Computed values

formula	symmetry	functional	result	lab value
IrYF<sub>7</sub>	P2<sub>1</sub>/c	r²SCAN	maximum local spin magnetic moment μ<sub>spin</sub> within a sphere 0.50 μ_B; energy of the most stable non-altermagnetic spin configuration with respect to the most stable altermagnetic one -2.1 meV per magnetic atom	-
Fe3Ge2	R-3m	r²SCAN	maximum local spin magnetic moment μ<sub>spin</sub> within a sphere 2.46 μ_B; energy of the most stable non-altermagnetic spin configuration with respect to the most stable altermagnetic one -276 meV per magnetic atom	-
V<sub>2</sub>CaO<sub>4</sub>	Fddd	r2SCAN+U	maximum local spin magnetic moment μ<sub>spin</sub> within a sphere 1.55 μ_B; energy of the most stable non-altermagnetic spin configuration with respect to the most stable altermagnetic one -3.5 meV per magnetic atom	V2CaO4 (antiferromagnetic low-temperature phase, P21/c): ordered moment 1.06 μB (for V, neutron powder diffraction)
TcLa<sub>6</sub>Br<sub>10</sub>	P-1	r2SCAN+rVV10	maximum local spin magnetic moment μ<sub>spin</sub> within a sphere 0.22 μ_B	-
Ga<sub>2</sub>RhCo	P4/mmm	r²SCAN	maximum local spin magnetic moment μ<sub>spin</sub> within a sphere 0.98 μ_B	-
CrPd5Pt2	Pbam	r²SCAN	maximum local spin magnetic moment μ<sub>spin</sub> within a sphere 3.12 μ_B; energy of the most stable non-altermagnetic spin configuration with respect to the most stable altermagnetic one -52 meV per magnetic atom	-
Rh<sub>2</sub>VNb	P4/mmm	r²SCAN	maximum local spin magnetic moment μ<sub>spin</sub> within a sphere 1.01 μ_B	-
Co<sub>2</sub>MgAgF<sub>8</sub>	Amm2	r2SCAN+U	maximum local spin magnetic moment μ<sub>spin</sub> within a sphere 2.69 μ_B	-
Y3RuO7	C2221	r²SCAN	maximum local spin magnetic moment μ<sub>spin</sub> within a sphere 1.56 μ_B; mean spin-splitting energy over the uppermost 1 eV of the occupied bands 0.020 eV; average spin splitting in the lowest 1 eV of unoccupied states 0.008 eV; energy of the most stable non-altermagnetic spin configuration with respect to the most stable altermagnetic one 1.4 meV per magnetic atom	-
CoY<sub>4</sub>Se<sub>3</sub>	P2/c	r²SCAN	maximum local spin magnetic moment μ<sub>spin</sub> within a sphere 0.91 μ_B	-
Cu<sub>2</sub>Mn<sub>2</sub>Ca<sub>3</sub>P<sub>4</sub>	P-3m1	r²SCAN	maximum local spin magnetic moment μ<sub>spin</sub> within a sphere 3.81 μ_B	-
Ga<sub>3</sub>FeHf<sub>3</sub>	C2/m	r²SCAN	maximum local spin magnetic moment μ<sub>spin</sub> within a sphere 2.47 μ_B	-
L10 PdMn	-	r²SCAN	maximum local spin magnetic moment μ<sub>spin</sub> within a sphere 4.12 μ_B	PdMn (CuAuI type, P4/mmm): ordered moment 4.4 μB (for Mn, 298 K, neutron diffraction)
NiV<sub>2</sub>Ti<sub>2</sub>	I4/mmm	r²SCAN	maximum local spin magnetic moment μ<sub>spin</sub> within a sphere 0.75 μ_B	-
Bi<sub>2</sub>ZnTi<sub>9</sub>	P4/mmm	r²SCAN	maximum local spin magnetic moment μ<sub>spin</sub> within a sphere 0.88 μ_B	-
Ga<sub>3</sub>Co<sub>2</sub>Ca<sub>3</sub>	C2/m	r²SCAN	maximum local spin magnetic moment μ<sub>spin</sub> within a sphere 1.37 μ_B	-